First-principles data

PET-OMAD-S (machine-learned potential) predicts that niobium vanadium copper germanide (NbVCu2Ge4) [P4mm] has a volume per atom of 14.3 Å³/atom.
DFT-r2SCAN predicts that AuLaOS [Cmme] has a volume per atom of 19.5 Å³/atom.
MACE-MPA-0 (machine-learned potential) gives Hf3ZnN [Pm-3m] a volume per atom of 16.6 Å³/atom.
SCAN+rVV10 predicts that TiPt3 intermetallic [I4/mmm] has a volume per atom of 14.6 Å³/atom. In the lab, TiPt3 (P-3m1) shows a volume of 14.61 Å³/atom (diffraction).